DFT results

Calculations on CdB2O4 (space group P63) with a hybrid's calculation of manganese's light (HSE06 ΔSCF on r2SCAN+U's structure, scaled to measurement) yield an energy of Mn²⁺'s emission of 2.3 eV.

With r²SCAN, we obtain for a WC-type RuB(11-21) slab a work function of 4.48 eV.

With r²SCAN, we obtain for LiRh<sub>2</sub>O<sub>4</sub> spinel a largest atomic moment of 0.28 μB, a magnetisation of 0.15 T, a size of the spin polarisation at Fermi level of 96 % and a lead of parallel spins over the best other order of 10.4 meV per magnetic atom.

With r2SCAN+rVV10, we obtain for GeAs2O7 (space group P1) a net magnetic moment of 0.00 μB/atom.